Calculations on Sc2Ge2Te5 in #164 with rVV10 yield a calculated lowest direct band-gap energy E_dir of 0.850 eV.

With HSE, we obtain for the tin silicide Sn5Si7 in #156 (+0.8% (10-10) biaxial strain) a calculated lowest direct band-gap energy E_dir of 0.301 eV.

Calculations on face-centered cubic Ru with r²SCAN yield a density of electronic states g(E) within roughly 0.2 eV on either side of the Fermi level of 1.037 states/eV per atom, a mean magnitude of the group velocity on the Fermi surface of 7.123 10⁵ m/s, a modulus of rigidity (Hill average) of 205.0 GPa, an E_Hill of 510.2 GPa, an elastic modulus C11 of 513.1 GPa and an elastic modulus C12 of 242.3 GPa. Measurements on Ru (P63/mmc) find a shear modulus of 190.9 GPa (single crystal, 295 K) and a Young's modulus of 431.49 GPa (polycrystal, 298 K).

Calculations on Ir2NiRuAl4 intermetallic in #65 with SevenNet-0 (machine-learned potential) yield an enthalpy of formation of -0.86 eV per atom.

With GGA-PBEsol, we obtain for HfSiC2 in #186 (P3m1 ordering, 50% unlike pairs) a calculated density of 7.397 g/cc and an average nearest-neighbor distance ⟨dNN⟩ of 1.964 Å.

With rigid-ion Morse (force field), we obtain for GeSiO4 in #5 (6 GPa) an average volume per atom of 13.7 Å3/atom.

Calculations on IrPt2 in Immm with GGA-PBE yield an average volume per atom of 15.2 Å3/atom.

With optB88-vdW, we obtain for Sn4S2TeSe in Pm (+2.4% biaxial strain in the (001) plane) an effective mass of electrons of 0.31 m_e.

With RPBE+D3, we obtain for the zinc selenide ZnSe (-2% (001) biaxial strain) an average volume per atom of 22.4 Å3/atom. In experiments on unstrained ZnSe (F-43m), the volume is 22.55 Å³/atom (diffraction).

With GGA-PBEsol, we obtain for the magnesium cadmium zinc sulfide MgCd4ZnS6 in #156 (-1.2% (10-10) biaxial strain) an orientationally averaged effective hole mass (harmonic average) of 0.447 m_e, an elastic strain energy of 2.029 meV per atom and a mean in-plane normal stress in the tension-positive convention of -1.038 GPa.

Calculations on the yttrium niobium oxide YNbO4 in #119 (under uniaxial strain of +2% in the [110] direction) with r²SCAN (remark: doubtful) yield an effective mass of electrons of 0.50 m_e.

Calculations on Mo2S3Te in #46 with GGA-PBEsol (remark: doubtful: it includes the strain energy of another functional's geometry) yield an enthalpy of formation of -0.57 eV per atom.